Calculated properties

Crystal, Space group, System, Method, Remark, Result, experimental value
monoclinic In6PAs4Sb, Pm, -1% biaxial strain in the (001) plane, r²SCAN, -, volume 29 Å³ per atom, -
orthorhombic ordered Hf0.5Zr0.25Ti0.25O2, C222, -0.8% uniaxial strain along [001], GGA-PBEsol, -, "energy relative to the unstrained cell 0.359 meV/atom; uniaxial stress, positive in tension -1.027 GPa", -
monoclinic PtVS2Se2, C2/m, +3% uniaxial strain along [001], optB88-vdW, -, density of states within about 0.2 eV of the Fermi level 0.402 states/eV per atom; spin polarisation near the Fermi level 61.56 %; largest spin moment on one atom 1.272 μB, -
monoclinic MnNi2Co, P2/m, -, DFT-LDA, -, net moment 1.0 μB per atom, -
rock-salt TaC, -, -3% biaxial strain in the (001) plane, GGA-PBE, -, theoretical band gap 0.0 eV, -
rhombohedral AuRbC2N2, R-3, -0.8% biaxial strain in the (0001) plane, GGA-PBE, -, lattice constant a 7.953 Å; lattice constant c 26.61 Å; density 3.429 g/cm³; mean distance to the nearest neighbour 1.621 Å; shortest distance from Rb to its first shell of neighbours 3.044 Å; longest distance from Rb to its first shell of neighbours 3.107 Å, -
cubic Fe2MnO4, Fd-3m, -, WC, -, net moment 1.0 μB per atom, saturation moment per atom = 0.714 μB (spinel)
tetragonal Ag2Ta, I4/mmm, at 9 GPa, GGA-PBEsol, -, density of states within about 0.2 eV of the Fermi level 0.629 states/eV per atom; mean Fermi velocity 6.355 10⁵ m/s, -
orthorhombic InSc6N7, Immm, at 9 GPa, MACE-MPA-0 (machine-learned potential), -, volume 11 Å³ per atom, -
tetragonal SiO2, I41/amd, -, AM05, -, volume 9 Å³ per atom, SiO2 (P3121): volume = 12.56 Å³/atom (diffraction)
CoNiCu, P3m1, -, SevenNet-0 (machine-learned potential), -, volume 11 Å³ per atom, -
tetragonal BiBa4Sb, I4mm, -2% biaxial strain in the (001) plane, AM05, -, volume 41 Å³ per atom, -
tetragonal Zn2CdPAs, P4mm, -, PET-OMat-S (machine-learned potential), -, lowest optical phonon at the zone centre (negative if imaginary) -26.74 cm⁻¹, -
TaMo5, P2/m, -1.5% uniaxial strain along [010], DFT-LDA, -, lattice constant a 2.728 Å; lattice constant b 4.350 Å; lattice constant c 7.704 Å; density 12.00 g/cm³; mean distance to the nearest neighbour 2.677 Å; shortest distance from Mo to its first shell of neighbours 2.670 Å, -
orthorhombic NbW2TiO8, Cmm2, -, PET-OMat-S (machine-learned potential), doubtful: it relaxed to a cell whose proportions differ from the given one's by over 8%; without LO-TO splitting, top optical phonon 685 cm⁻¹, -
trigonal AlSbO4, P3121, +3% biaxial strain in the (0001) plane, GGA-PBE, -, "energy relative to the unstrained cell 3.581 meV/atom; mean in-plane stress, positive in tension 1.217 GPa", -